Simulation summary

compound	symmetry	experimental value	theory	average volume per atom [Å3/atom]
orthorhombic CsSc(SeO3)2	Pnma	volume 17.12 Å³/atom (298 K, diffraction)	vdW-DF-cx	17
rhodochrosite (MnCO3)	R-3c	volume 10.29 Å³/atom (295 K, diffraction)	HSE	10
tetragonal Fe2B	I4/mcm	volume 9.24 Å³/atom (diffraction)	r²SCANh	9
C15 NbCr2	Fd-3m	volume 14.13 Å³/atom (diffraction)	r²SCAN+D3	14
orthorhombic Sr2SnS3F2	Pnma	volume 20.79 Å³/atom (diffraction)	revPBE	23
α-MoO3	-	volume 12.68 Å³/atom (diffraction)	r²SCAN0	13
cubic NaI	Fm-3m	volume 33.90 Å³/atom (diffraction)	r²SCAN+rVV10, at 300 K with vibrations	34
δ-TaN	-	TaN (P6/mmm): volume 11.31 Å³/atom (diffraction)	GGA-PBEsol	10